We ran PBEsol on trigonal CsRbZnFeH<sub>6</sub> (P3m1, No. 156) (remark: doubtful) and found that its electron effective mass is 1.05 mₑ. When orthorhombic Mn<sub>2</sub>Ni<sub>4</sub>PtPd (Pmmm, No. 47) (biaxially strained by +0.75% in the (001) plane) is calculated with HISS, the theoretical electronic band gap is 0.00 eV. We ran PBEsol on hexagonal MgLi<sub>5</sub> (P-62m, No. 189) and found that its average volume per atom is 20.0 Å³ per atom. When cubic Ti<sub>6</sub>IrPt (Pm-3, No. 200) is calculated with SevenNet-l3i5 (machine-learned potential), the polycrystalline shear modulus in the Voigt-Reuss-Hill approximation is 38.84 GPa, the VRH Young's modulus is 108.3 GPa, the elastic stiffness constant C<sub>11</sub> is 231.8 GPa, the elastic stiffness constant C<sub>12</sub> is 141.5 GPa, the elastic stiffness constant C<sub>44</sub> is 35.12 GPa and the isotropic Poisson ratio (VRH) is 0.395. We ran PBEsol on trigonal Cd<sub>4</sub>Zn<sub>2</sub>Se<sub>5</sub>Te (P3m1, No. 156) and found that its average volume per atom is 27.2 Å³ per atom. When orthorhombic Ag<sub>3</sub>AsS<sub>4</sub> (Pmn2<sub>1</sub>, No. 31) (+2% biaxial strain in (100), no Poisson relaxation) is calculated with PBEsol (remark: doubtful: the gap is so narrow that the bands may be inverted), the m<sub>h</sub>* (harmonic average over directions) is 0.300 mₑ. When Zr4SnC2Se (P-6m2) (-0.75% biaxial strain in the (0001) plane) is calculated with HSE06, the theoretical electronic band gap is 0.00 eV. We ran rev-vdW-DF2 on trigonal Hf<sub>3</sub>TaS<sub>2</sub>Se<sub>4</sub>Te<sub>2</sub> (P3m1, No. 156) and found that its formation energy is -1.03 eV atom⁻¹. When orthorhombic Si<sub>2</sub>CN<sub>4</sub> (Aea2, No. 41) (uniaxial [010] strain of +1%) is calculated with HSE06 (remark: doubtful), the m<sub>h</sub>* (harmonic average over directions) is 1.969 mₑ. When tetragonal UNCl (P4/nmm, No. 129) is calculated with HSE06, the total magnetic moment per atom is 0.67 μB per atom. We ran HSE06 on cubic Mg<sub>2</sub>Cu (Fm-3m, No. 225) (remark: doubtful: it includes the strain energy of another functional's geometry) and found that its energy relative to the P-3m1 phase is -15.50 meV atom⁻¹. When orthorhombic Co<sub>3</sub>PtCu<sub>3</sub> (Imm2, No. 44) is calculated with PBEsol, the D<sub>calc</sub> is 11.53 g/cm³, the average nearest-neighbour interatomic distance is 2.450 Å, the a is 2.589 Å, the b is 3.505 Å, the unit-cell parameter c is 17.86 Å and the ⟨d⟩ from the Pt site to its 12 NNs is 2.601 Å. We ran r2SCAN+D3(BJ) on trigonal VP<sub>2</sub>O<sub>6</sub>F<sub>2</sub> (P-3, No. 147) and found that its total magnetic moment per atom is 0.09 μB per atom. We ran r2SCAN on Pb4STe3 (R-3m) and found that its electron effective mass is 0.64 mₑ. We ran rev-vdW-DF2 on trigonal ZrNbI<sub>6</sub> (P-31m, No. 162) (remark: doubtful: a missing or small moment may come from starting with too little spin, or none) and found that its DOS within ~0.2 eV of E<sub>F</sub> is 0.908 states/eV per atom. We ran PBEsol on CuV3O8 (C2/m) (+0.5% biaxial strain in the (010) plane) and found that its average volume per atom is 12.6 Å³ per atom. We ran PBEsol on cubic Mn<sub>6</sub>Ga<sub>2</sub>C (Fm-3m, No. 225) and found that its total magnetic moment per atom is 1.26 μB per atom. When a sheet of Hf4ZrSe10 is calculated with LDA, the EA is 5.27 eV. We ran EAM (force field) on tetragonal Ti<sub>4</sub>CoCu<sub>8</sub>Al<sub>3</sub> (P4/mmm, No. 123) (remark: doubtful: it relaxed to a cell whose proportions differ from the given one's by over 8%) and found that its K<sub>0</sub> is 86 GPa. When triclinic C<sub>12</sub>H<sub>12</sub>As<sub>2</sub>S<sub>2</sub> (P-1, No. 2) (at 3 gigapascals) is calculated with r2SCAN+D3(BJ) (remark: doubtful), the electron effective mass is 1.22 mₑ. When Al2Ga2S5Se (C2) is calculated with HSE06, the electron effective mass is 0.47 mₑ. We ran optB86b-vdW on orthorhombic Al<sub>2</sub>Ge<sub>3</sub> (Fmmm, No. 69) and found that its DOS within ~0.2 eV of E<sub>F</sub> is 0.470 states/eV per atom. We ran MACE-MPA-0 (machine-learned potential) on B2PAs (R3m) (+1.2% biaxial strain in the (10-10) plane) and found that its elastic strain energy is 3.818 meV atom⁻¹ and its average in-plane stress (σ<sub>xx</sub> + σ<sub>yy</sub>)/2 (tensile > 0) is 3.906 GPa. When tetragonal Fe<sub>6</sub>PtPdNi<sub>2</sub> (P4mm, No. 99) (biaxially strained by -3% in the (001) plane) is calculated with PBEsol, the out-of-plane strain normal to (001) is 5.995 %. When VNiSi (Pnma) is calculated with r2SCAN, the a is 5.972 Å, the b is 3.489 Å, the unit-cell parameter c is 6.886 Å, the D<sub>calc</sub> is 6.375 g/cm³, the average nearest-neighbour interatomic distance is 2.330 Å and the shortest interatomic distance involving Ni is 2.243 Å. In experiments on it, a = 5.956 Å (powder, Guinier X-ray diffraction, on the paper's own axes). When hexagonal CsTaCl<sub>3</sub> (P6<sub>3</sub>/mmc, No. 194) is calculated with SCAN (remark: doubtful: a missing or small moment may come from starting with too little spin, or none), the DOS within ~0.2 eV of E<sub>F</sub> is 0.328 states/eV per atom. We ran PBEsol on Li3NbO4 (I-42m) and found that its average volume per atom is 11.3 Å³ per atom. Experiment gives Li3NbO4 (C2/m) a volume of 9.39 Å³/atom (20 K, diffraction). We ran MACE-MPA-0 (machine-learned potential) on monoclinic AgGe<sub>2</sub>Te<sub>3</sub> (C2/m, No. 12) (C2/m site ordering) and found that its formation energy is -0.09 eV atom⁻¹. We ran rev-vdW-DF2 on trigonal Zr<sub>2</sub>TiS<sub>6</sub> (P-31m, No. 162) and found that its polycrystalline shear modulus in the Voigt-Reuss-Hill approximation is 27.11 GPa, its VRH Young's modulus is 65.97 GPa, its elastic stiffness constant C<sub>11</sub> is 137.9 GPa, its elastic stiffness constant C<sub>12</sub> is 28.67 GPa and its elastic stiffness constant C<sub>13</sub> is 8.89 GPa. We ran r2SCAN+rVV10 on monoclinic SnPtSSe<sub>3</sub> (Pm, No. 6) and found that its average volume per atom is 22.9 Å³ per atom. When tetragonal Fe<sub>6</sub>InSb (P4/mmm, No. 123) is calculated with PBEsol, the a is 3.741 Å, the unit-cell parameter c is 7.499 Å, the D<sub>calc</sub> is 9.047 g/cm³, the average nearest-neighbour interatomic distance is 2.645 Å, the shortest center-to-vertex distance in the Fe coordination polyhedron is 2.645 Å and the largest Fe–ligand distance in the first coordination shell is 2.651 Å. When monoclinic SbB<sub>3</sub>N<sub>4</sub> (Cm, No. 8) is calculated with HLE17, the theoretical electronic band gap is 0.27 eV.